First-principles data

With RPBE, we obtain for Al₄Ba (I4/mmm) a formation energy per atom of -0.2 eV per atom. In experiments on it, the formation enthalpy is -28 kcal/mol (298 K).
Calculations on GaBaGeH (P3m1) with DFT-LDA yield a formation energy per atom of -0.6 eV per atom.
Calculations on Cd2BeSe3 (I-4m2) with DFT-LDA yield a formation energy per atom of -0.6 eV per atom.
With DFT (PBEsol), we obtain for NbVCN (P3m1) a formation energy per atom of -0.7 eV per atom.
Calculations on TiTaMo2 (Fm-3m) with DFT (PBE) (remark: doubtful: it includes the strain energy of another functional's geometry) yield a formation energy per atom of -0.1 eV per atom.
With r²SCAN+rVV10, we obtain for WRuRhAl (P4mm) (remark: doubtful: it includes the strain energy of another functional's geometry) a formation energy per atom of -0.5 eV per atom.
Calculations on half-Heusler SnNiTi with DFT (PBE) yield a formation energy per atom of -0.5 eV per atom.
With DFT (PBEsol), we obtain for B₃N₂P (Imm2) a formation energy per atom of -0.6 eV per atom.
Calculations on VTaNbC₂ (R3m) with DFT (PBE) (remark: doubtful: it includes the strain energy of another functional's geometry) yield a formation energy per atom of -0.5 eV per atom.
With DFT-LDA, we obtain for Y2TlAg (Fm-3m) a formation energy per atom of -0.5 eV per atom.
Calculations on Al₃Ba₃Si₂GeH₃ (R3) with DFT (PBE) yield a formation energy per atom of -0.5 eV per atom.
Calculations on wurtzite MgSe with SCAN yield a formation energy per atom of -1.4 eV per atom. Experiment gives MgSe (NaCl type (B1), Fm-3m) a formation enthalpy of -272 kJ/mol (298 K).
Calculations on ZnAlLi₂ (Pmma) (2:2 superlattice) with PBE+D4 yield a formation energy per atom of -0.2 eV per atom.
Calculations on PbCa₃Te₄ (Pm3̄m) with PET-OMAD-S (machine-learned potential) yield a formation energy per atom of -1.3 eV per atom.
Calculations on Al₃GaAs₄ (P4̄3m) with r2SCAN meta-GGA (remark: doubtful: it includes the strain energy of another functional's geometry) yield a formation energy per atom of -0.6 eV per atom.
Calculations on rock-salt LaSb with r2SCAN meta-GGA yield a formation energy per atom of -1.5 eV per atom. Experiment gives LaSb (Fm-3m) a formation enthalpy of -261.1 kJ/mol, or -1.353 eV/atom (300 K, direct-reaction isoperibol calorimetry).